{"formula": "TlCdRhCl6", "sg": "P312", "case": "-1% biaxial strain in the (10-10) plane", "xc": "HISS+SOC", "calculated lowest direct bandgap [eV]": 3.987, "energy relative to the unstrained structure [meV atom⁻¹]": 0.561, "direction-averaged in-plane stress σip (positive for tension) [GPa]": -0.314}
{"formula": "Ge2Sn2S3Se", "sg": "Pm", "xc": "SOGGA", "formation energy from the elements [eV/atom]": -0.4}
{"formula": "SnGe2", "sg": "Pnnm", "xc": "HSE12s", "DOS near EF (about ±0.2 eV) [states/eV per atom]": 0.305}
{"formula": "carborundum", "sg": "Cmmm", "xc": "PET-OMat-S+D3(BJ) (machine-learned potential)", "V/N [Å3/atom]": 14, "experiment": "SiC (24-layer polytype, R3m): volume = 10.37 Å³/atom (diffraction)"}
{"formula": "NaHg2GaS4", "sg": "I-42m", "case": "on the lattice of AgHg2GaS4", "xc": "BLYP", "remark": "without LO-TO splitting", "highest optical phonon frequency at Γ [cm⁻¹]": 312}
{"formula": "W2TiB2", "sg": "P4/mbm", "xc": "GGA-PBEsol", "DOS near EF (about ±0.2 eV) [states/eV per atom]": 0.220, "GH [GPa]": 220.9, "VRH Young's modulus [GPa]": 534.9, "C11 [GPa]": 610.3, "C12 [GPa]": 130.3, "C13 [GPa]": 176.9}
{"formula": "Al3P2As", "sg": "I-4m2", "xc": "GFN1-xTB (tight binding)", "GH [GPa]": 34.81, "VRH Young's modulus [GPa]": 89.41, "C11 [GPa]": 123.9, "C12 [GPa]": 29.94, "C13 [GPa]": 53.88, "C33 [GPa]": 98.94}
{"formula": "HfPd2Si", "sg": "P63/mmc", "xc": "GGA-PBEsol", "C33 [GPa]": 302.4, "C44 [GPa]": 68.05, "VRH Poisson's ratio": 0.336, "longitudinal wave speed cL in a polycrystal [km s⁻¹]": 5.061, "transverse sound velocity vt of the polycrystalline aggregate [km s⁻¹]": 2.515, "Debye temperature (elastic) [K]": 333.6}
{"formula": "ZnInAlS4", "sg": "I-4", "case": "-1.5% biaxial strain in the (100) plane", "xc": "GGA-PBEsol", "static dielectric constant": 9}
{"formula": "α-SrSiO3", "sg": "C2/c", "case": "-1.6% biaxial strain in the (100) plane", "xc": "HSE06 hybrid DFT", "calculated lowest direct bandgap [eV]": 6.545, "energy relative to the unstrained structure [meV atom⁻¹]": 3.878, "direction-averaged in-plane stress σip (positive for tension) [GPa]": -2.647}
{"formula": "VAu", "sg": "P4/nmm", "xc": "r2SCAN meta-GGA", "magnetic moment per atom [μ_B/atom]": 0.4}
{"formula": "PdSn", "sg": "P63/mmc", "case": "on the lattice of AuSn", "xc": "DFT-LDA", "lowest q = 0 optical phonon frequency ν_opt (minus sign if imaginary) [cm⁻¹]": 67.97}
{"formula": "Ti6PtSn", "sg": "Pm-3", "xc": "r2SCAN meta-GGA", "e-ph coupling constant": 0.681, "electron mean free path (EMFP) at room temperature [nm]": 1.626}
{"formula": "Na4AuHCl2", "sg": "P2/m", "xc": "r2SCAN+D3(BJ)-ATM", "formation energy from the elements [eV/atom]": -1.1}
{"formula": "Nb3Co2Al3", "sg": "P-62m", "xc": "PET-OMat-S (machine-learned potential)", "lowest q = 0 optical phonon frequency ν_opt (minus sign if imaginary) [cm⁻¹]": 118.3}
{"formula": "Be2Hg4TeSe5", "sg": "Cm", "case": "-4.5% biaxial strain in the (001) plane", "xc": "WC", "remark": "doubtful: the gap is so narrow that the bands may be crossed or inverted", "calculated Eg [eV]": 0.1}